* FeCoNi4 in C2/m: DFT-PBEsol average volume per atom 10.5 Å³ per atom
* TiMoSe2Te2 in P3m1, +2.4% equibiaxial strain in (0001): r2SCAN+rVV10 average volume per atom 24.9 Å³ per atom
* cubic BaZrO3: DFT-PBEsol average volume per atom 14.6 Å³ per atom [experiment: volume = 14.73 Å³/atom (diffraction)]
* PrMo2Si2C in P4/mmm: DFT-PBEsol average volume per atom 15.8 Å³ per atom [experiment: volume = 16.01 Å³/atom (295 K, diffraction)]